First-principles data

Formula  Symmetry  Case  experiment  Method  Remark  Result
TaRuNiCu  I-4m2  -  -  r²SCAN  -  room-temperature resistivity 17.6 μΩ cm
indium scandium aluminum antimonide InScAl₂Sb₄  #82  -  -  HSE  -  theoretical Eg (direct) 1.663 eV; direction-averaged hole mass mh (harmonic mean) 0.433 m_e
SnGeO4  Cmmm  +1.5% biaxial strain in the (001) plane  -  PBEsol on HSE06 bands+SOC  -  isotropically averaged electron mobility μe at room temperature 415.3 cm²/(V s); average in-plane electron mobility at room temperature (strain plane) 368.9 cm²/(V s); cross-plane electron mobility (normal to the strained plane, 300 K) 508.1 cm²/(V s)
ZnLuGaSe₂STe  #1  -  -  PBEsol+U  -  theoretical Eg (direct) 1.904 eV
nickel platinum boride Ni₅PtB₆  #8  -  -  GGA-PBEsol  -  theoretical Eg 0.00 eV
gold bismuth selenide Au₃BiSe₄  #121  -  -  GGA-PBEsol  -  C33 70.79 GPa; C44 14.08 GPa; maximum zone-centre vibrational frequency of the computational cell 176.1 cm-1; Poisson's ratio (Hill) 0.436; isotropic aggregate VP 3.023 km/s; shear sound speed (polycrystalline) 1.019 km/s
Be₄SO₃  #38  (001) in-plane biaxial strain of +2%  -  optB86b-vdW  -  strain energy per atom 6.658 meV per atom; mean in-plane normal stress in the tension-positive convention 6.027 GPa
Ca₈N₄Se  #216  -  -  DD-RSH-CAM  -  theoretical Eg 1.46 eV
tin platinum germanide SnPt₃Ge₂  #191  -  -  GGA-PBEsol  -  atomic volume 18.6 Å³ per atom
half-Heusler TiPdGe  -  -  -  SevenNet-0+D3(BJ) (machine-learned potential)  -  bulk modulus 141 GPa
chalcopyrite CuAlS₂  -  (110) in-plane biaxial strain of -1.5%  -  HSE  -  lowest q = 0 optical phonon frequency ν_opt (minus sign if imaginary) 76.56 cm-1
PtAu intermetallic  #166  keeping the PtPd lattice  -  DFT-LDA  without LO-TO splitting  highest-frequency Γ mode without LO–TO splitting 233 cm-1
cesium rubidium lithium antimonide CsRbLiSb  #11  -  -  r²SCAN  doubtful  direction-averaged hole mass mh (harmonic mean) 2.271 m_e
Cu₂PS₄  #121  -  -  SevenNet-l3i5 (machine-learned potential)  -  bulk modulus 41 GPa
strontium zinc platinum oxide SrZnPtO₄  #10  -  -  HSE  -  shear sound speed (polycrystalline) 2.696 km/s; elastic Debye temperature θD 374.4 K
Sb₂S₃  #164  -  Sb2S3 (Pnma): density = 4.64 g/cm³ (288 to 298 K)  HSE06+D3  -  density 4.551 g/cm^3; average nearest-neighbor distance ⟨dNN⟩ 2.688 Å; a-axis lattice constant 3.869 Å; lattice parameter c 9.564 Å; average first-shell bond length around the S site 2.755 Å
lithium oxide Li₂O  #225  (110) in-plane biaxial strain of +0.8%  unstrained Li2O (Fm-3m): density = 2 g/cm³ (293 K)  r²SCAN  -  density 2.049 g/cm^3; average nearest-neighbor distance ⟨dNN⟩ 1.981 Å; shortest Li nearest-neighbour distance 1.981 Å; maximum distance from Li to its first-shell neighbors 1.996 Å; ε⊥ (normal to the (110) plane) -0.331 %
barium platinum zinc germanide BaPtZnGe₂  #119  -  -  HSE  -  atomic volume 21.3 Å³ per atom
ordered AuMg₀.₅Zn₀.₅  #123  -  -  GGA-PBEsol  -  C33 116.4 GPa; C44 60.08 GPa; Poisson's ratio (Hill) 0.384
lanthanum nickel silicide La₂NiSi  #160  -  -  r²SCAN+SOC  -  atomic volume 23.0 Å³ per atom
MgNiZn intermetallic  #74  -  -  optB86b-vdW  -  heat of formation -0.27 eV atom⁻¹
ScCdGa  P-6m2  -  -  r²SCAN  -  heat of formation -0.42 eV atom⁻¹
Cs2RbKH4  Cmmm  -  -  HSE  -  shear sound speed (polycrystalline) 1.691 km/s; elastic Debye temperature θD 180.3 K
mercury zinc sulfide HgZn₅S₆  #21  -  -  HSE  -  theoretical Eg 2.64 eV
BiSbSe3  P21/m  -  -  optB88-vdW  -  atomic volume 31.4 Å³ per atom
wurtzite GaN  -  uniaxial [1-100] strain of -1.2%  unstrained GaN (P63mc): volume = 11.52 Å³/atom (diffraction)  Stillinger-Weber (force field)  -  atomic volume 11.4 Å³ per atom
BiSbS₂Te  #10  -  -  HSE06+D3(BJ)  -  bulk modulus 42 GPa
SrSnSO₆  #149  -  -  SevenNet-l3i5+D3(BJ) (machine-learned potential)  -  lowest q = 0 optical phonon frequency ν_opt (minus sign if imaginary) 110.2 cm-1
TlSbBr₆  #12  -  -  HISS  -  theoretical Eg (direct) 2.049 eV
TeS2  R-3m  +3.6% uniaxial strain along [11-20]  -  DFT-LDA  -  atomic volume 23.7 Å³ per atom
TiO₂-B  -  -  band gap = 3.0 eV (TiO2 (B), n-type)  r²SCANh  -  theoretical Eg 4.07 eV
SbGa₃P₃As  #160  -  -  OFR2  -  heat of formation -0.18 eV atom⁻¹